Simulation summary

[optB88-vdW] BiSbSe₂Te (space group R3m), 2D form, layer count 3: calculated bandgap energy = 0.50 eV; vs experimental value: bulk BiSbSe2Te (tetradymite solid solution, R-3m): band gap = 0.3 eV (77 K, scanning tunneling spectroscopy)
[PBE] Mg3Au, (0001) film, about 13 Å thick: calculated bandgap energy = 0.00 eV
[PBE] Si₅Ge₃ (space group P1): calculated bandgap energy = 0.00 eV
[PBEsol] Cs₄HfZrI₁₂ (space group R3̄m): calculated bandgap energy = 1.74 eV
[WC] ZrSiGe₂O₈ (space group P2/m): calculated bandgap energy = 1.58 eV
[PBE] trigonal dititanium carbide (112̄0) (space group R3̄m), 6.2 Å thick film: calculated bandgap energy = 0.00 eV
[PBE] RuNiAl₂, slab model of the (110) surface, around 10 angstroms thick, outermost aluminum swapped out for germanium: calculated bandgap energy = 0.00 eV
[PBEsol] zinc-blende GaP (space group F-43m): calculated bandgap energy = 1.49 eV; vs experimental value: band gap = 2.24 eV (300 K)
[PBE] CsCl-type cesium iodide (space group Pm3̄m): calculated bandgap energy = 4.02 eV; vs experimental value: band gap = 6.4 eV (B2 (CsCl type), at zero pressure)
[HSE06@PBE] ZrWO₅ (space group Cc): calculated bandgap energy = 3.94 eV
[HSE06@PBE] Zn₂SSe (112̄0) (space group R3m), 5.9 Å thick film: calculated bandgap energy = 3.15 eV
[HSE06@PBE] lithium gallate (space group P4/mmm): calculated bandgap energy = 2.39 eV; vs experimental value: LiGaO2 (Pna21): band gap = 5.6 eV (powder, optical band gap)
[HSEsol] Sc4AlN5 (space group Immm), (010) surface, 4.4 Å film: calculated bandgap energy = 1.84 eV
[PBE] IrCuAl4 (space group R-3m), (11-20) surface, 8.3 Å film: calculated bandgap energy = 0.00 eV
[RPBE] TiTaNbSi₆ (space group P2): calculated bandgap energy = 0.00 eV
[r2SCAN] N-melilite La₂Si₃N₄O₃ (100), 3.9 Å thick film: calculated bandgap energy = 3.17 eV
[PBEsol] Hf₃Zr₂C₅ (space group Immm): calculated bandgap energy = 0.00 eV
[PBE0@PBE] CdSbSe₃ (space group C2/m): calculated bandgap energy = 1.78 eV
[HSE06] GeCrTe₃, 2D form: calculated bandgap energy = 1.00 eV
[SCAN] gray arsenic (space group R3̄m): calculated bandgap energy = 0.00 eV; vs experimental value: As (grey amorphous): band gap = 1.2 eV (300 K)
[HSE06] AlB₂N₃, 2D form: calculated bandgap energy = 4.80 eV
[PBE] rhombohedral potassium niobate (space group R3m): calculated bandgap energy = 2.50 eV
[PBEsol] KH₂P (space group P2₁/m): calculated bandgap energy = 1.97 eV
[optB86b-vdW] Mo₃ReS₈ (space group Cm), 2D form, 1-layer: calculated bandgap energy = 0.00 eV
[HSE03] ZnSnPAs (space group Cc): calculated bandgap energy = 0.81 eV
[HSE06] In₂AlAs₃ (space group P3m1): calculated bandgap energy = 0.76 eV
[PBE0@PBE] boron nitride (110) (space group F4̄3m), 5.1 Å thick film: calculated bandgap energy = 4.74 eV; vs experimental value: bulk BN (zincblende, F-43m): band gap = 6.4 eV (300 K, indirect)
[PBE] Ga3AlP2As2 (space group Cm), (010) surface, 8.0 Å film: calculated bandgap energy = 1.21 eV
[r2SCAN] Ga₂LuInO₆ (space group R3): calculated bandgap energy = 2.94 eV
[PBEsol] BaLa₂ZrO₆ (001) (space group P2₁/c), 9.0 Å thick film: calculated bandgap energy = 2.59 eV
[PBEsol] CsK3Ag4Ti2Te8 (space group Amm2): calculated bandgap energy = 0.82 eV
[HSE06@PBE] sodium sulfide (001) (space group Pnma), 12.5 Å thick film: calculated bandgap energy = 2.89 eV